| Compound | Space group | Case | Method | Remark | Result | lab value |
|---|---|---|---|---|---|---|
| GaPd3Mg2 | P-3m1, trigonal | on the lattice of Mg2Pd3Sn | PBEsol+SOC | - | average DOS within approximately ±0.2 eV of the Fermi level 0.417 states/eV per atom | - |
| ZnMg3O4 | Cmmm, orthorhombic | -2% biaxial strain in the (001) plane | DFT-PBEsol | - | strain-induced change in total energy 9.230 meV per atom; mean in-plane stress σ∥ (positive = tensile) -7.803 GPa | - |
| Co3KCs2Se6 | C2/m, monoclinic | -2.4% biaxial strain in the (100) plane | DFT-PBEsol | without LO-TO splitting | highest optical phonon frequency at Γ 273 cm^-1 | - |
| ZnCdMg2O4 | P-4m2, tetragonal | +1% biaxial strain in the (001) plane | DFT-HSE06 | - | computed energy band gap 2.9 eV | - |
| Ag4S5O | C2 | - | DFT-r2SCAN | - | average distance d_avg from O to the 2 nearest atoms 2.022 Å; average distance d_avg from S to the 2 nearest atoms 2.394 Å | - |
| PdNbGe | P6_3mc, hexagonal | - | DFT-r2SCAN | - | mass density 9.410 g/cc; average distance from each atom to its closest neighbor 2.611 Å; a 4.327 Å; cell parameter along the c axis 5.920 Å; mean distance d_avg of the 14 nearest atoms from the Nb site 2.915 Å | - |
| Bi2Sb2SeSTe4 | P2/m, monoclinic | - | r²SCAN+D3(BJ) | - | lowest optical phonon frequency at Γ (imaginary shown as negative) 38.48 cm^-1 | - |
| SrGe4O9 | C2 | - | HISS | - | computed direct band gap 6.342 eV; G_Hill 62.12 GPa; Hill-averaged Young's modulus 161.5 GPa; Voigt-Reuss-Hill Poisson ratio ν_VRH 0.300; longitudinal wave velocity of the polycrystalline aggregate 6.589 km s⁻¹; aggregate shear-wave velocity VS 3.523 km s⁻¹ | - |
| Ba3PtAu2As3 | R32 | - | DFT-HSE06 | - | lowest optical phonon frequency at Γ (imaginary shown as negative) 62.11 cm^-1 | - |
| cadmium carbodiimide | R-3m, rhombohedral | +1.5% uniaxial strain along [11-20], other dimensions held | DFT-r2SCAN | - | strain-induced change in total energy 1.092 meV per atom; uniaxial stress (tension positive) 1.741 GPa | - |
| CuLaSi | P6_3/mmc, hexagonal | -4.5% uniaxial strain along [11-20] | DFT-r2SCAN | - | cell volume per atom 21 Å3/atom | unstrained CuLaSi (P63/mmc): volume = 21.41 Å³/atom (diffraction) |
| NbTlNa2O4 | I-42m, tetragonal | - | DFT-PBEsol | - | electron band mass 0.64 m_0 | - |
| Pb2ZnSnTe4 | R-3m | on the lattice of Pb2CdSnTe4 | MACE-MPA-0 (machine-learned potential) | - | lowest optical phonon frequency at Γ (imaginary shown as negative) -49.08 cm^-1 | - |
| C15 Ni2Hf | Fd-3m, cubic | - | PBEsol+DMFT | - | largest paramagnetic-state d-shell local moment at long times 0.033 μ_B; largest instantaneous d-shell magnetic moment 1.050 μ_B; quasiparticle mass enhancement factor m*/mb 1.200 | - |
| Sc3Cu3SiSe8 | P-4, tetragonal | -1.2% biaxial strain in the (001) plane | DFT-HSE06 | - | cell volume per atom 25 Å3/atom | - |
| TiHf3Ge2 | Fmm2, orthorhombic | - | DFT-r2SCAN | - | lowest optical phonon frequency at Γ (imaginary shown as negative) 94.66 cm^-1 | - |
| FeBi2 | Pnnm | - | DFT-PBEsol | doubtful: it relaxed to a cell whose proportions differ from the given one's by over 8% | longitudinal wave velocity of the polycrystalline aggregate 3.433 km s⁻¹; aggregate shear-wave velocity VS 1.978 km s⁻¹; θD from elastic constants 231.4 K | - |
| ZnIn6GeN8 | P-42m, tetragonal | - | vdW-DF2 | - | cell volume per atom 16 Å3/atom | - |
| TiCdCu2S2Se2 | Fmm2, orthorhombic | - | DFT (LDA) | - | cell volume per atom 21 Å3/atom | - |
| V4CN | P-3m1, trigonal | on the lattice of Ta4CN | DFT-PBEsol | - | ρλ along the c-axis 22.20 10⁻¹⁶ Ω m² | - |
| Ga5Sr | P6/mmm, hexagonal | - | AM05 | doubtful: it includes the strain energy of another functional's geometry | formation energy per atom -0.3 eV atom⁻¹ | - |
| TiV4C4 | I4/m, tetragonal | - | DFT-r2SCAN | - | lowest optical phonon frequency at Γ (imaginary shown as negative) 212.4 cm^-1 | - |
| MoTaC2 | P-6, hexagonal | - | DFT-r2SCAN | - | average DOS within approximately ±0.4 eV of the Fermi level 0.372 states/eV per atom | - |
| Rb2LiAlH6 | P-3m1 | - | DFT-r2SCAN | - | static εr 7 | - |
| Zn3Sc4Si | R-3m, rhombohedral | - | DFT-PBEsol | - | average DOS within approximately ±0.2 eV of the Fermi level 0.683 states/eV per atom; G_Hill 48.66 GPa; Hill-averaged Young's modulus 123.3 GPa; stiffness matrix element C11 175.4 GPa; stiffness matrix element C12 54.73 GPa; stiffness matrix element C13 34.97 GPa | - |
| Zn2CdMgTeS3 | Cm, monoclinic | - | SevenNet-0+D3(BJ) (machine-learned potential) | - | bulk elastic modulus 58 GPa | - |
| Zn2SeTe | R3m, rhombohedral | +3% biaxial strain in the (0001) plane | DFT-PBEsol | without LO-TO splitting | highest optical phonon frequency at Γ 209 cm^-1 | - |
| CuFr2Cl5 | P4/mmm, tetragonal | - | DFT-PBEsol | - | average DOS within approximately ±0.2 eV of the Fermi level 0.503 states/eV per atom; spin polarization P close to the Fermi level 46.87 %; G_Hill 6.68 GPa; Hill-averaged Young's modulus 16.95 GPa; stiffness matrix element C11 19.52 GPa; stiffness matrix element C12 3.43 GPa | - |
| In2SrBa2As4 | C2/m, monoclinic | - | rev-vdW-DF2 | - | computed energy band gap 0.2 eV | - |
| AgSrBa2 | P4mm, tetragonal | on the lattice of Ba2SrZn | DFT-PBEsol | - | resistivity–mean free path product in the basal plane 25.22 10⁻¹⁶ Ω m²; ρλ along the c-axis 32.16 10⁻¹⁶ Ω m² | - |
| Pd5Zn | Cmmm | - | PET-OMat-S (machine-learned potential) | - | G_Hill 39.22 GPa; Hill-averaged Young's modulus 108.4 GPa; Voigt-Reuss-Hill Poisson ratio ν_VRH 0.382; longitudinal wave velocity of the polycrystalline aggregate 4.327 km s⁻¹; aggregate shear-wave velocity VS 1.890 km s⁻¹; θD from elastic constants 257.3 K | - |
| Ba2MnTeO6 | Fm-3m | - | DFT-r2SCAN | not the ground state; doubtful: two programs disagree under PBEsol | average distance from each atom to its closest neighbor 2.160 Å; mean distance d_avg of the 4 nearest atoms from the Mn site 2.167 Å | - |